DFT results

Q: What does optB88-vdW give for hexagonal V$_2$CN (P$\bar{6}$m2) (remark: without LO-TO splitting)?
A: The highest optical phonon frequency at Γ is 687 cm-1.

Q: What does PET-OMat-S (machine-learned potential) give for monoclinic Sc$_2$CrS$_4$ (C2/m) (remark: without LO-TO splitting)?
A: The highest optical phonon frequency at Γ is 309 cm-1.

Experiment gives unstrained ZnSe (zincblende, F-43m) a highest zone-centre phonon of 207 cm⁻¹ (Raman scattering).
Task: estimate the Stillinger-Weber (force field) result for rhombohedral ZnSe (R3m) (+1% equibiaxial strain in (0001)) (remark: without LO-TO splitting).
Answer: highest optical phonon frequency at Γ 334 cm-1

Q: What does PET-MAD-S 1.6 (machine-learned potential) give for WNb2Mo3 (Amm2) (remark: without LO-TO splitting)?
A: The highest optical phonon frequency at Γ is 217 cm-1.

Q: What does r2SCAN meta-GGA give for cubic Sr$_2$AlAsO$_6$ (Fm$\bar{3}$m) (+2% [111] uniaxial strain) (remark: without LO-TO splitting)?
A: The highest optical phonon frequency at Γ is 783 cm-1.

In experiments on ZnTe (zinc blende, F-43m), the highest zone-centre phonon is 177 cm⁻¹ (single crystal, 300 K, off-resonance Raman).
Task: estimate the WC result for wurtzite ZnTe (remark: without LO-TO splitting).
Answer: highest optical phonon frequency at Γ 185 cm-1

Q: What does HSE06 hybrid DFT give for tetragonal Rh$_5$Cu (P4/mmm) (at p = 16 GPa) (remark: without LO-TO splitting)?
A: The highest optical phonon frequency at Γ is 292 cm-1.

Task: estimate the DFT-LDA result for As4Te3 (R-3m) (at 1.5 GPa) (remark: without LO-TO splitting).
Answer: highest optical phonon frequency at Γ 221 cm-1

Q: What does DFT-LDA give for CuZnBi (F-43m) (on the lattice of CuSnBi) (remark: without LO-TO splitting)?
A: The highest optical phonon frequency at Γ is 99 cm-1.

As measured, unstrained InSb (zincblende, F-43m) has a highest zone-centre phonon of 179.6 cm⁻¹ (300 K, polarized micro-Raman).
Task: estimate the HSE12s result for InSb-IV (Cmcm) (+2.4% uniaxial strain along [100]) (remark: without LO-TO splitting).
Answer: highest optical phonon frequency at Γ 162 cm-1

Q: What does DFT (PBEsol) give for tetragonal LaAgOSe (P4/nmm) (+1% [001] uniaxial strain) (remark: without LO-TO splitting)?
A: The highest optical phonon frequency at Γ is 429 cm-1.

Q: What does r2SCAN meta-GGA give for rhombohedral Zn$_2$Al$_3$InO$_8$ (R$\bar{3}$m) (remark: without LO-TO splitting)?
A: The highest optical phonon frequency at Γ is 716 cm-1.